Compound, Space group, System, Functional, Remark, Result, experimental value
Mg2CdZnTe4, I-42m, -, HSE06, -, calculated lowest direct bandgap 2.419 eV, -
MoCu5, "P-62m, hexagonal", -, HISS, -, V/N 12 Å^3/atom, -
FeNi2Se4, C2/m, spins parallel, LDA, -, density of states N(E) averaged over approximately EF ± 0.4 eV 0.829 states/eV per atom; spin polarization around the Fermi energy -7.98 %; largest local spin magnetic moment μ_spin 0.378 μB, -
NbF4, I4/mmm, +2% biaxial strain in the (001) plane, r²SCAN+D3(BJ), -, (001) out-of-plane strain -0.228 %, -
Ca4RuO6, "R-3c, rhombohedral", -0.8% strain applied along the [0001] axis, r2SCAN, -, largest local spin magnetic moment μ_spin 1.488 μB; total energy per atom referenced to zero strain 0.657 meV/atom; σ_uniaxial (tensile > 0) -1.933 GPa, -
Bi2Te3, "Fmm2, orthorhombic", -, LDA, -, calculated lowest direct bandgap 0.324 eV, Bi2Te3 (R-3m): smallest direct gap 0.18 eV
rock-salt HfN, -, -, r2SCAN, -, enthalpy of formation -1.9 eV per atom, formation enthalpy -374 kJ/mol (298 K)
Ba2Cu2BiAs, "Pmma, orthorhombic", -, PBEsol, -, total energy minus that of the P-6m2 configuration in which 0% of pairs are unlike -11.13 meV/atom, -
Nb2SiC, "P63/mmc, hexagonal", -, r²SCAN-L, -, enthalpy of formation -0.6 eV per atom, -
zircon-type HfSiO4, -, -, HSE06, -, calculated lowest direct bandgap 7.643 eV; harmonic average of the effective mass of holes over crystal directions 2.280 m_0, -
ordered HfS0.8Se1.2, "C2/m, monoclinic", -, r²SCAN+D3(BJ), -, V/N 24 Å^3/atom, -
CaSc2FeS6, "R-3, rhombohedral", -, mTASK, -, density of states N(E) averaged over approximately EF ± 0.2 eV 0.439 states/eV per atom; spin polarization around the Fermi energy 81.15 %; largest local spin magnetic moment μ_spin 3.669 μB, -
ZrTaMo4, Cmmm, +1.2% shear strain between [010] and [001], r2SCAN, -, average nearest-neighbor distance 2.739 angstrom; minimum first-shell coordination distance d_min of Ta 2.836 angstrom; maximum first-shell Ta–neighbour separation r_max 3.209 angstrom, -
delafossite CuGaO2, -, +0.75% strain applied along the [11-20] axis, PBEsol, -, total energy per atom referenced to zero strain 0.319 meV/atom; σ_uniaxial (tensile > 0) 1.472 GPa, -
Ca2Pd2Ag, C2/c, -, r2SCAN, -, V/N 22 Å^3/atom, -
Ni2MnFe, "Pmm2, orthorhombic", -, mBEEF, -, net spin moment 1.9 μB/atom, -
V4PbSiN2, "P2/m, monoclinic", -, PET-OMAD-S (machine-learned potential), -, bulk modulus 168 GPa, -
In2Te3, "Cmc21, orthorhombic", (001) in-plane biaxial strain of +0.5%, r²SCAN+D3(BJ), -, total energy per atom referenced to zero strain 0.266 meV/atom; mean in-plane stress σ∥ (positive = tensile) 0.272 GPa, -
TiMo8, I4/mmm, -, r2SCAN, -, density of states N(E) averaged over approximately EF ± 0.2 eV 0.493 states/eV per atom; VRH shear modulus G 113.8 GPa; Young's modulus E in the Hill approximation 296.8 GPa; elastic constant C11 449.9 GPa; elastic constant C12 152.8 GPa; elastic constant C13 148.9 GPa, -
ordered Cu2In0.5Al0.5, "C2/m, monoclinic", -, r2SCAN, -, density of states N(E) averaged over approximately EF ± 0.2 eV 0.211 states/eV per atom; VRH shear modulus G 50.42 GPa; Young's modulus E in the Hill approximation 133.9 GPa; νH 0.328; longitudinal wave speed cL in a polycrystal 4.935 km/s; S-wave velocity of the polycrystalline material 2.495 km/s, -
C4H8N10O8, "P-1, triclinic", -, LDA, doubtful, average electron effective mass 4.51 m_0, -
Cu4Ga, I-42m, -, PET-OMat-S (machine-learned potential), -, enthalpy of formation 0.2 eV per atom, -
Cd2SnGeAs4, "Fmm2, orthorhombic", -, MS2, -, density of states N(E) averaged over approximately EF ± 0.4 eV 0.140 states/eV per atom, -
Mn6CoPtNi4, "Amm2, orthorhombic", -, PET-OMat-S (machine-learned potential), -, bulk modulus 171 GPa, -
Pd7Cd, "Fm-3m, cubic", (110) in-plane biaxial strain of +1.2%, HSE06, -, density of states N(E) averaged over approximately EF ± 0.2 eV 1.088 states/eV per atom; total energy per atom referenced to zero strain 2.736 meV/atom; mean in-plane stress σ∥ (positive = tensile) 2.285 GPa, -
Ba6SbP5, "P31m, trigonal", -, GAM, -, V/N 36 Å^3/atom, -
antiperovskite Sr3GeO, "Pnma, orthorhombic", -, PBEsol, -, average electron effective mass 0.12 m_0, -
FeNi5Al2, "I4/mmm, tetragonal", -, EAM (force field), -, elastic constant C44 61.78 GPa; νH 0.329; longitudinal wave speed cL in a polycrystal 4.602 km/s; S-wave velocity of the polycrystalline material 2.325 km/s; Debye temperature ΘD from the average sound velocity 336.5 K, -
MgPb3S3Se, "R3m, rhombohedral", -, AM05, -, V/N 24 Å^3/atom, -
y-Y2Si2O7, -, (001) in-plane biaxial strain of +2%, r²SCANh, -, calculated lowest direct bandgap 6.800 eV, -
KLi2LaI6, "R3, rhombohedral", -, MGGAC, -, calculated lowest direct bandgap 3.830 eV, -
RbAlPH, "P63mc, hexagonal", -, r2SCAN, -, elastic constant C33 60.53 GPa; elastic constant C44 26.23 GPa; νH 0.232; longitudinal wave speed cL in a polycrystal 5.347 km/s; S-wave velocity of the polycrystalline material 3.157 km/s; Debye temperature ΘD from the average sound velocity 373.2 K, -